compound, space group, system, method, remark, result, lab value
Cr3C2, Pnma, at 1.5 GPa, r²SCAN, -, longest distance from Cr to its first shell of neighbours 2.103 Å; change in volume -0.453 %, -
monoclinic RhCu2Al4, C2/m, -, LDA, -, density of states within about 0.2 eV of the Fermi level 0.338 states/eV per atom, -
rhombohedral InFeB2O6, R-3, spins up-up-down, PBEsol, -, net moment 0.17 μB/atom, -
monoclinic BaZrGeO5, C2/c, -, HLE17, -, median energy of the optical transitions 9.506 eV, -
tetragonal SrAuAl2Ge, I4mm, at 0.5 GPa, HSE06, -, density of states within about 0.2 eV of the Fermi level 0.201 states/eV per atom, -
tetragonal Pd6Si, P4/mmm, on the lattice of Au6Si, r²SCAN, -, density of states within about 0.2 eV of the Fermi level 0.593 states/eV per atom; shear modulus (Hill average) 24.29 GPa; Young's modulus (Hill average) 64.86 GPa; elastic constant C11 96.31 GPa; elastic constant C12 49.19 GPa; elastic constant C13 48.66 GPa, -
Pb2Zn3S5, R3m, -, optB88-vdW, -, volume 25.7 Å³/atom, -
Ba3As2Sb, P-62m, -2.4% biaxial strain in the (10-10) plane, r²SCAN, -, "energy relative to the unstrained cell 7.666 meV/atom; mean in-plane stress, positive in tension -1.268 GPa", -
monoclinic BaCa4Te3Se2, Cm, +2.4% biaxial strain in the (010) plane, HSE06, -, volume 33.1 Å³/atom, -
rhombohedral manganese silicon nitride (MnSiN2), R-3m, on the lattice of MnCN2, vdW-DF-C09, -, net moment 0.00 μB/atom, -
trigonal TiW3Si2C6, P3m1, -, HSE06, doubtful: it includes the strain energy of another functional's geometry, energy of formation 0.28 eV/atom, -
orthorhombic Co3Pd4Ni, Pmm2, -, PBEsol, -, net moment 0.99 μB/atom, -
BaIn2O4, P21/m, -0.8% biaxial strain in the (100) plane, r²SCAN, -, calculated smallest direct gap 2.958 eV, "unstrained BaIn2O4 (monoclinic, P21/c): band gap 2.8 eV (powder, diffuse reflectance)"
rhombohedral SnSi8C, R3m, -2.4% uniaxial strain along [11-20], PET-OMat-S (machine-learned potential), -, volume 19.4 Å³/atom, -
tetragonal Ni3Pt4Cu, P4/mmm, -, PBEsol+DMFT, -, largest lasting moment of a d shell in the paramagnet 0.339 μB; largest instantaneous moment of a d shell 1.062 μB; mass enhancement of the quasiparticles 1.533, -
monoclinic C10H9BrClNO2, P21, -, LDA, doubtful, hole mass (harmonic mean over directions) 6.189 m_e, -
orthorhombic Zr5C4O, Immm, -, r²SCAN, -, density of states within about 0.2 eV of the Fermi level 0.196 states/eV per atom; shear modulus (Hill average) 166.5 GPa; Young's modulus (Hill average) 400.5 GPa; Poisson's ratio (Hill average) 0.203; longitudinal speed of sound in a polycrystal 8.170 km/s; transverse speed of sound in a polycrystal 4.990 km/s, -
SbAs5S3Se6, Cm, +1.5% uniaxial strain along [100], rev-vdW-DF2, -, volume 23.1 Å³/atom, -
CrB-type yttrium monosilicide, Cmcm, +1.5% shear strain between [001] and [010], PET-MAD-S 1.6 (machine-learned potential), -, energy relative to the unstrained cell 0.727 meV/atom; shear stress 0.730 GPa, -
cubic ZnN, F-43m, on the lattice of CoN, HSE06, -, density of states within about 0.2 eV of the Fermi level 0.469 states/eV per atom; mean Fermi velocity 7.368 10⁵ m/s, -
rhombohedral Na4BaAs2, R-3m, +3% biaxial strain in the (10-10) plane, SevenNet-0 (machine-learned potential), -, "energy relative to the unstrained cell 4.901 meV/atom; mean in-plane stress, positive in tension 0.921 GPa", -
rhombohedral LaSiO, R-3m, -, PBEsol, -, hole mass (harmonic mean over directions) 1.401 m_e; median energy of the optical transitions 2.986 eV, -
tetragonal Ti2HfZrRh12, I4/mmm, -, PET-OMat-S (machine-learned potential), -, energy of formation -0.67 eV/atom, -
orthorhombic LiLa2O3H, Immm, -, DD-RSH-CAM, -, calculated band gap 3.83 eV, -